* TiO2-II (space group Pbcn), +0.8% uniaxial strain along [001]: PBE calculated band gap 2.54 eV [lab value: TiO2 (Pbcn): optical gap 3.18 eV (nanostructure, roughly, taken as an indirect gap, at an unstated temperature, by EELS and diffuse reflectance, on a nanocrystalline powder)]
* rock-salt InN (space group Fm-3m), +1.6% biaxial strain in the (001) plane: PW91 energy relative to the unstrained cell 4.982 meV/atom, mean in-plane stress, positive in tension 3.713 GPa
* Ru3Ir2Co (space group P-3m1), +1.5% uniaxial strain along [0001]: PET-OMat-S (machine-learned potential) volume 13.8 Å³/atom
* wurtzite ZnO (space group P6_3mc), +1% uniaxial strain along [11-20]: PET-MAD-S 1.6 (machine-learned potential) (remark: without LO-TO splitting) highest zone-center phonon 541 cm-1 [lab value: unstrained ZnO (P63mc): highest zone-centre phonon 551.7 cm⁻¹ (single crystal, 10 K, inelastic neutron scattering)]
* tetragonal SrBaRhO4 (space group I4mm): PBE (remark: doubtful) density of states within about 0.2 eV of the Fermi level 0.501 states/eV per atom, spin polarisation near the Fermi level -36.17 %, largest spin moment on one atom 0.571 μB
* orthorhombic Al3InN4 (space group Amm2), Ima2 order: r²SCAN energy relative to the P-43m order 23.92 meV/atom
* Sn2Pb6Se5Te3 (space group Pm): rVV10 volume 32.1 Å³/atom
* orthorhombic La2Al3In (space group Pmm2), +2% biaxial strain in the (001) plane: PET-OMAD-S (machine-learned potential) energy relative to the unstrained cell 5.434 meV/atom, mean in-plane stress, positive in tension 1.737 GPa
* VMo2Si6 (space group Fmmm): PBE volume 13.4 Å³/atom
* GeTiCSn (space group Pmm2): PBEsol density of states within about 0.2 eV of the Fermi level 0.588 states/eV per atom, mean Fermi velocity 3.865 10⁵ m/s
* rhombohedral In3Al2As3Sb2 (space group R3m): PBE+D3(BJ) volume 29.1 Å³/atom
* V2MoO8, freestanding sheet, +1% uniaxial strain along a shortest lattice vector: PBEsol electron effective mass 0.87 m_e